Computed values

We ran SevenNet-0 (machine-learned potential) on WCoNiCu (#47) (remark: doubtful: it relaxed to a cell whose proportions differ from the given one's by over 8%; without LO-TO splitting) and found that its top zone-centre optical mode is 231 1/cm. When Mg4SSe2Te (#21) (+0.8% uniaxial strain parallel to [001]) is calculated with r²SCAN, the a is 5.959 Å, the b-axis length is 17.99 Å, the lattice parameter c is 12.05 Å, the mass per unit volume is 3.198 g/cm^3, the average nearest-neighbor distance is 2.540 Å and the minimum first-shell distance around S is 2.472 Å. We ran HSE on Cd3Zn2Te5 (#8) (-0.8% biaxial strain parallel to (100)) (remark: doubtful: the k-mesh, or the interpolation on it, may be too coarse) and found that its computed band gap is 1.72 eV. In experiments on Zn0.40Cd0.60Te (alloy, F-43m), the band gap is 1.84 eV (film, 4.5 K, exciton photoluminescence plus binding energy). When TiNi3Au2 (#65) is calculated with PET-OMat-S (machine-learned potential), the formation energy from the elements is -0.27 eV/atom.